Computed values

PET-MAD-S 1.6 (machine-learned potential) run on Hg₃ZnSeTe₃ in R3m, No. 160 finished: shear modulus (Hill average) = 10.93 GPa, Young's modulus (Hill average) = 30.17 GPa, elastic constant C11 = 62.46 GPa, elastic constant C12 = 31.96 GPa, elastic constant C13 = 28.27 GPa, elastic constant C33 = 78.26 GPa
PBEsol run on Sn₂SeO₃ in R3̄m, No. 166 finished: shear modulus (Hill average) = 42.96 GPa, Young's modulus (Hill average) = 108.6 GPa, elastic constant C11 = 129.8 GPa, elastic constant C12 = 42.99 GPa, elastic constant C13 = 47.76 GPa
MACE-MPA-0 (machine-learned potential) run on 2H-Si₀.₅Ge₀.₅ finished: shear modulus (Hill average) = 46.44 GPa, Young's modulus (Hill average) = 116.0 GPa, energy relative to the P3m1 structure = 5.45 meV/atom
PET-OMAD-S+D3(BJ) (machine-learned potential) run on ordered In₀.₄Al₀.₆P in Imm2, No. 44 finished: shear modulus (Hill average) = 36.49 GPa, Young's modulus (Hill average) = 94.99 GPa
PET-OMat-S (machine-learned potential) run on trichromium silicide in Fm3̄m, No. 225 finished: shear modulus (Hill average) = 90.11 GPa, Young's modulus (Hill average) = 227.4 GPa, elastic constant C11 = 235.3 GPa, elastic constant C12 = 121.0 GPa, elastic constant C44 = 122.2 GPa, Poisson's ratio (Hill average) = 0.262 [measured: Cr3Si (Pm-3n): shear modulus = 137 GPa, Young's modulus = 351 GPa, Poisson's ratio = 0.286]
PET-MAD-S 1.6 (machine-learned potential) run on NbTaC2 in P4/mmm finished: shear modulus (Hill average) = 134.1 GPa, Young's modulus (Hill average) = 337.8 GPa, elastic constant C11 = 401.8 GPa, elastic constant C12 = 231.8 GPa, elastic constant C13 = 67.74 GPa, elastic constant C33 = 574.8 GPa
PET-OMAD-S (machine-learned potential) run on Hg4SSeTe2 in P3m1 finished: shear modulus (Hill average) = 11.98 GPa, Young's modulus (Hill average) = 33.01 GPa, elastic constant C11 = 60.60 GPa, elastic constant C12 = 40.09 GPa, elastic constant C13 = 31.52 GPa, elastic constant C33 = 78.33 GPa
PBE run on defect chalcopyrite mercury gallium selenide finished: shear modulus (Hill average) = 18.33 GPa, Young's modulus (Hill average) = 45.97 GPa, elastic constant C11 = 46.16 GPa, elastic constant C12 = 20.05 GPa, elastic constant C13 = 25.28 GPa
GFN1-xTB (tight binding) run on Ir₇Ni in C2/m, No. 12 finished: shear modulus (Hill average) = 93.93 GPa, Young's modulus (Hill average) = 241.0 GPa, Poisson's ratio (Hill average) = 0.283, longitudinal speed of sound in a polycrystal = 3.979 km/s, transverse speed of sound in a polycrystal = 2.189 km/s, elastic Debye temperature = 295.4 K
PET-MAD-S 1.6 (machine-learned potential) run on Sc4InN5 in R-3m finished: shear modulus (Hill average) = 143.8 GPa, Young's modulus (Hill average) = 346.9 GPa, elastic constant C11 = 409.6 GPa, elastic constant C12 = 97.74 GPa, elastic constant C13 = 87.65 GPa, elastic constant C33 = 408.4 GPa
PET-OMat-S (machine-learned potential) run on L12 PdCo₃ finished: shear modulus (Hill average) = 88.00 GPa, Young's modulus (Hill average) = 224.7 GPa, elastic constant C11 = 238.7 GPa, elastic constant C12 = 132.5 GPa, elastic constant C44 = 123.5 GPa, Poisson's ratio (Hill average) = 0.277
PET-OMat-S (machine-learned potential) run on MnCoPtNi in Pmmm finished: shear modulus (Hill average) = 97.00 GPa, Young's modulus (Hill average) = 228.8 GPa
PBE run on ordered Si₀.₅Sn₀.₅ in Pmma, No. 51 finished: shear modulus (Hill average) = 33.23 GPa, Young's modulus (Hill average) = 82.39 GPa, Poisson's ratio (Hill average) = 0.240, Vickers hardness (empirical estimate) = 5.017 GPa, longitudinal speed of sound in a polycrystal = 4.712 km/s, transverse speed of sound in a polycrystal = 2.757 km/s
MACE-MPA-0 (machine-learned potential) run on TaHfWC3 in Imm2 finished: shear modulus (Hill average) = 198.7 GPa, Young's modulus (Hill average) = 501.7 GPa, Poisson's ratio (Hill average) = 0.263, longitudinal speed of sound in a polycrystal = 6.593 km/s, transverse speed of sound in a polycrystal = 3.740 km/s, elastic Debye temperature = 551.9 K
PBEsol run on cubic perovskite lanthanum gallate finished: shear modulus (Hill average) = 109.2 GPa, Young's modulus (Hill average) = 276.2 GPa, elastic constant C11 = 335.9 GPa, elastic constant C12 = 124.8 GPa, elastic constant C44 = 111.8 GPa
rigid-ion Morse (force field) run on Sc₂GeSiO₇ in Cm, No. 8 finished: shear modulus (Hill average) = 70.38 GPa, Young's modulus (Hill average) = 184.3 GPa, Poisson's ratio (Hill average) = 0.310, longitudinal speed of sound in a polycrystal = 8.233 km/s, transverse speed of sound in a polycrystal = 4.323 km/s, elastic Debye temperature = 626.4 K
PET-OMat-S (machine-learned potential) run on ordered TiGa₀.₅Al₀.₅ in Cmmm, No. 65 finished: shear modulus (Hill average) = 62.59 GPa, Young's modulus (Hill average) = 157.5 GPa, Poisson's ratio (Hill average) = 0.258, longitudinal speed of sound in a polycrystal = 6.199 km/s, transverse speed of sound in a polycrystal = 3.538 km/s, elastic Debye temperature = 464.8 K
PET-OMat-S (machine-learned potential) run on Na2Co3P2Cl2 in C2/c finished: shear modulus (Hill average) = 8.27 GPa, Young's modulus (Hill average) = 21.96 GPa
Stillinger-Weber (force field) run on HgZn₃S₃Te in Cm, No. 8 finished: shear modulus (Hill average) = 29.08 GPa, Young's modulus (Hill average) = 78.36 GPa
MACE-MPA-0 (machine-learned potential) run on Fe₂CoPt in Pmm2, No. 25 (remark: doubtful: it relaxed to a cell whose proportions differ from the given one's by over 8%) finished: shear modulus (Hill average) = 64.08 GPa, Young's modulus (Hill average) = 172.9 GPa, Poisson's ratio (Hill average) = 0.349, longitudinal speed of sound in a polycrystal = 4.845 km/s, transverse speed of sound in a polycrystal = 2.334 km/s, elastic Debye temperature = 333.0 K
MACE-MPA-0 (machine-learned potential) run on HfFeB in P-62m finished: shear modulus (Hill average) = 121.8 GPa, Young's modulus (Hill average) = 303.1 GPa, elastic constant C11 = 352.4 GPa, elastic constant C12 = 116.3 GPa, elastic constant C13 = 131.0 GPa, elastic constant C33 = 313.7 GPa
PET-OMAD-S (machine-learned potential) run on rocksalt beryllium telluride finished: shear modulus (Hill average) = 34.46 GPa, Young's modulus (Hill average) = 87.09 GPa, energy relative to the wurtzite structure = 423.3 meV/atom
PET-OMAD-S (machine-learned potential) run on RuCu in R3̄m, No. 166 finished: shear modulus (Hill average) = 81.16 GPa, Young's modulus (Hill average) = 217.3 GPa, energy relative to the Cmmm structure = -92.96 meV/atom, Poisson's ratio (Hill average) = 0.339, longitudinal speed of sound in a polycrystal = 5.543 km/s, transverse speed of sound in a polycrystal = 2.737 km/s
SevenNet-l3i5 (machine-learned potential) run on HfZrVN₃ in P3m1, No. 156 finished: shear modulus (Hill average) = 94.62 GPa, Young's modulus (Hill average) = 249.1 GPa, elastic constant C11 = 359.3 GPa, elastic constant C12 = 177.8 GPa, elastic constant C13 = 162.8 GPa, elastic constant C33 = 314.1 GPa
GFN1-xTB (tight binding) run on SnBi₂Se₄ in Cmme, No. 67 finished: shear modulus (Hill average) = 36.95 GPa, Young's modulus (Hill average) = 96.02 GPa, highest zone-centre vibration of the computed cell = 198.2 cm⁻¹, energy relative to the I-4m2 order = 16.32 meV/atom, Poisson's ratio (Hill average) = 0.299, longitudinal speed of sound in a polycrystal = 4.031 km/s
PBEsol run on Sc₂CS in P3m1, No. 156 finished: shear modulus (Hill average) = 19.54 GPa, Young's modulus (Hill average) = 54.36 GPa, elastic constant C11 = 109.8 GPa, elastic constant C12 = 66.33 GPa, elastic constant C13 = 69.89 GPa, elastic constant C44 = 17.24 GPa
PET-OMAD-S (machine-learned potential) run on Na₂Mg₃Te₄ in P4̄3m, No. 215 finished: shear modulus (Hill average) = 5.97 GPa, Young's modulus (Hill average) = 16.67 GPa, elastic constant C11 = 37.46 GPa, elastic constant C12 = 21.43 GPa, elastic constant C44 = 4.89 GPa
MACE-MPA-0 (machine-learned potential) run on PtPd₂Ni₃Si₃ in Amm2, No. 38 finished: shear modulus (Hill average) = 60.76 GPa, Young's modulus (Hill average) = 164.0 GPa, Poisson's ratio (Hill average) = 0.349, longitudinal speed of sound in a polycrystal = 5.212 km/s, transverse speed of sound in a polycrystal = 2.508 km/s, elastic Debye temperature = 359.2 K
r²SCAN+rVV10 run on BaPbO2 in R-3m finished: shear modulus (Hill average) = 15.13 GPa, Young's modulus (Hill average) = 40.77 GPa, elastic constant C11 = 50.59 GPa, elastic constant C12 = 23.90 GPa, elastic constant C13 = 37.26 GPa, elastic constant C33 = 168.7 GPa
PET-MAD-S 1.6 (machine-learned potential) run on NbMoN₂ in P3̄m1, No. 164 finished: shear modulus (Hill average) = 193.7 GPa, Young's modulus (Hill average) = 478.1 GPa, elastic constant C11 = 469.7 GPa, elastic constant C12 = 175.8 GPa, elastic constant C13 = 202.5 GPa, elastic constant C33 = 629.6 GPa
PET-OMat-S (machine-learned potential) run on CdHgZnS₃ in P3m1, No. 156 finished: shear modulus (Hill average) = 20.34 GPa, Young's modulus (Hill average) = 54.35 GPa, elastic constant C11 = 84.13 GPa, elastic constant C12 = 38.40 GPa, elastic constant C13 = 37.49 GPa, elastic constant C33 = 103.0 GPa
PET-MAD-S 1.6 (machine-learned potential) run on Sc₂AgTiN₄ in P6̄m2, No. 187 finished: shear modulus (Hill average) = 41.62 GPa, Young's modulus (Hill average) = 114.8 GPa, elastic constant C11 = 215.0 GPa, elastic constant C12 = 182.8 GPa, elastic constant C13 = 96.42 GPa, elastic constant C33 = 252.8 GPa